DFT results

PBEsol run on CuAl (P4mm) finished: volume = 13.2 Å³ per atom; vs lab value: CuAl (C2/m): volume = 14.03 Å³/atom (diffraction)
MGGAC run on 4H-ZnS (P63mc) finished: calculated smallest direct gap = 3.370 eV; vs lab value: band gap = 3.85 eV (4H)
HSE06 run on Al1 Cl6 Cs2 Li1 (Fm-3m), under 1 GPa pressure finished: calculated band gap = 5.37 eV
PBEsol run on CdZn3GeO6 (R3m), on the lattice of CdZn3SnO6 finished: calculated band gap = 0.00 eV
MACE-MPA-0 (machine-learned potential) run on As6 Ga5 In1 (P31m) finished: lowest optical phonon at the zone centre (negative if imaginary) = 54.65 cm⁻¹
HSE06+BSE run on Lu2Ti2O7 (C2/m) (remark: doubtful) finished: binding energy of the lowest direct exciton = 1.094 eV, energy of the lowest bright exciton = 4.562 eV, refractive index at 589 nm with excitons = 2.084
r2SCAN run on Cu2Sn (Fm-3m) finished: density = 7.587 g/cm³, mean distance to the nearest neighbour = 2.595 Å, lattice constant a = 5.993 Å, mean distance from the Sn site to its 8 nearest neighbours = 2.595 Å
PET-MAD-S 1.6 (machine-learned potential) run on Al3 Ir2 Rh1 Zr3 (P-62m) finished: elastic constant C44 = 103.0 GPa, Poisson's ratio (Hill average) = 0.352, longitudinal speed of sound in a polycrystal = 4.872 km/s, transverse speed of sound in a polycrystal = 2.327 km/s, elastic Debye temperature = 301.9 K
vdW-DF-cx run on Co1 Ga1 La2 Sb1 (P4/mmm) finished: density of states within about 0.2 eV of the Fermi level = 0.503 states/eV per atom
SCAN+rVV10 run on Au1 Zn2 Zr1 (Fm-3m) finished: formation energy = -0.40 eV per atom
PBEsol run on VFeCoSn (F-43m) finished: elastic constant C12 = 177.0 GPa, elastic constant C44 = 82.46 GPa, largest spin moment on one atom = 1.026 μB, Poisson's ratio (Hill average) = 0.361, longitudinal speed of sound in a polycrystal = 5.624 km/s, transverse speed of sound in a polycrystal = 2.620 km/s
PBEsol run on Cr1 Ge2 V1 Zr2 (Immm) finished: magnetic moment = 0.03 μB per atom
LDA run on Ni2CuAl3 (P-3m1) finished: volume = 11.7 Å³ per atom
PBEsol run on As1 In1 S4 (I-4) finished: volume = 25.1 Å³ per atom
PBEsol run on Bi1 Cs1 S2 (R3m) (remark: doubtful) finished: mean electronic relative permittivity = 7.899, long-wavelength refractive index (mean over directions) = 2.811
r2SCAN run on Pd1 Si2 Ta2 (Immm) finished: density of states within about 0.2 eV of the Fermi level = 0.261 states/eV per atom